According to PET-MAD-S 1.6 (machine-learned potential), C4 N1 V4 W1 [R-3m, #166] has a VRH shear modulus G of 168.4 GPa, a Young's modulus E in the Hill approximation of 419.7 GPa, an elastic modulus C11 of 493.4 GPa, an elastic modulus C12 of 154.6 GPa, an elastic modulus C13 of 176.0 GPa and an elastic modulus C33 of 476.6 GPa. According to PBEsol, Cd1 Cu2 Se3 Sn1 Te1 [Ama2, #40] has an E_f of -0.29 eV per atom. At the LDA level, V5Ir4Pd [P4/mmm] (on the lattice of Nb5Ir4Pd) shows a N(E) within ~0.2 eV of E_F of 1.333 states/eV per atom. According to PBEsol, Ba1 Ca3 S4 [P4/mmm, #123] (cell parameters taken from BaSr3S4) has a VRH shear modulus G of 26.34 GPa, a Young's modulus E in the Hill approximation of 62.23 GPa, an elastic modulus C11 of 70.29 GPa, an elastic modulus C12 of 18.66 GPa and an elastic modulus C13 of 14.06 GPa. At the MACE-MPA-0 (machine-learned potential) level, Br3 K1 Yb1 [Pm-3m, #221] (biaxially strained by +1.5% in the (111) plane) shows an atomic volume of 37.6 Å³/atom. In the lab, CaTa2O6 (Pnma) shows a volume of 12.41 Å³/atom (diffraction). At the MACE-MPA-0 (machine-learned potential) level, CaTa2O6 [C2/m] shows an atomic volume of 14.3 Å³/atom. According to PBEsol, Cu2 In3 Ni1 [P3m1, #156] (cell parameters taken from NiAg2In3) has a mean nearest-neighbour (NN) spacing of 2.662 Å and a ⟨d⟩ from the Cu site to its 12 NNs of 2.935 Å. At the PBEsol+SOC level, ScCo2 [Fd-3m] (on the lattice of UCo2) shows a net magnetization of 0.50 Bohr magnetons per atom. At the HSE06 level, Ag1 Ga1 Pd1 Pt1 [P4mm, #99] shows an elastic-constant Debye temperature T_D of 271.1 K. According to r2SCAN, C2 Cr3 Mo1 Nb1 [Cm, #8] (+2% uniaxial deformation along [001], cell otherwise fixed) (remark: doubtful: the average over energy may be far from the value at the Fermi level itself, and can even change the other way) has a N(E) within ~0.2 eV of E_F of 0.613 states/eV per atom. According to r2SCAN, Hf2 N4 Zr3 [P-3m1, #164] (under 6 GPa) has an atomic volume of 12.9 Å³/atom. According to rVV10, Al1 Ru3 Sn1 Y1 [P6/mmm, #191] has a N(E) within ~0.4 eV of E_F of 1.107 states/eV per atom. At the PBEsol level, F2 H4 K3 Tl3 [C2, #5] shows a lowest zone-centre optic mode frequency (negative when imaginary) of -252.2 cm^-1. According to r2SCAN, Hf5 Ta6 Ti3 [Pm, #6] has a density of 13.02 g cm⁻³, a mean nearest-neighbour (NN) spacing of 2.862 Å, a unit-cell parameter a of 7.560 Å, a cell parameter along the b axis of 4.583 Å, a c lattice constant of 8.444 Å and a cell angle beta (conventional cell) of 112.4 degrees. At the PBEsol level, Fe7 Ni2 Pd2 Re3 [P4mm, #99] shows a calculated band-gap energy of 0.00 eV. According to rVV10, H8 N2 S2 Si4 [C2/c, #15] (biaxially strained by -3% in the (100) plane) has a calculated band-gap energy of 2.90 eV. At the LDA level, BaScAgSe3 [P21/m] (+1.6% biaxial strain in the (001) plane, other dimensions held) shows a calculated direct band gap of 0.754 eV. At the mBEEF level, Ge4 Hf1 V6 Zr1 [Amm2, #38] (biaxially strained by +1.2% in the (001) plane) shows a calculated band-gap energy of 0.00 eV. At the BLYP level, Fe4Co2PdNi [Amm2] shows a net magnetization of 1.83 Bohr magnetons per atom. According to WC, Ag2 Bi1 Cs4 P1 [Amm2, #38] (remark: doubtful: it includes the strain energy of another functional's geometry) has an E_f of -0.32 eV per atom. At the sX-LDA level, C15H26O3S [P1, #1] shows a calculated band-gap energy of 5.42 eV. At the PBE0-1/3 level, Cd3S2Te [Cm] shows a calculated band-gap energy of 2.59 eV. According to PBEsol, Cu6 In1 V1 [P4/mmm, #123] (remark: not the ground state) has a lowest zone-centre optic mode frequency (negative when imaginary) of 92.67 cm^-1. At the OFR2 level, Zr5VC6 [C2/m] shows a calculated band-gap energy of 0.00 eV. At the PET-OMat-S (machine-learned potential) level, CsLaCdSe3 [Cmcm] shows a lowest zone-centre optic mode frequency (negative when imaginary) of 25.50 cm^-1. According to HSE12, C1 K1 N1 [R3m, #160] has a calculated direct band gap of 7.738 eV. According to PBEsol, Cr1 Pt7 [Fm-3m, #225] has a largest atomic spin magnetic moment of 2.909 Bohr magnetons, a polycrystalline Poisson's ratio ν (Hill average) of 0.361, a longitudinal wave speed c_L in a polycrystal of 4.375 km/s, a v_t (polycrystal) of 2.040 km/s and an elastic-constant Debye temperature T_D of 278.7 K. According to HSE06, Fe2 In1 [P-3m1, #164] (cell parameters taken from Fe2Al) has a calculated band-gap energy of 0.00 eV. According to TPSSh, Cu2SrSnSe4 [I-42m] (at 6 GPa) has an atomic volume of 22.0 Å³/atom. At the HSE06 level, Cd8 Cu3 Ir1 [Pm-3m, #221] shows a bulk modulus B_0 of 60 GPa. At the PET-OMAD-S (machine-learned potential) level, Ge5 Sn2 Te7 [R-3m, #166] shows a bulk modulus B_0 of 49 GPa. According to r2SCAN, Al2 As2 Ga3 Sb3 [I-4m2, #119] has a lowest zone-centre optic mode frequency (negative when imaginary) of 45.57 cm^-1.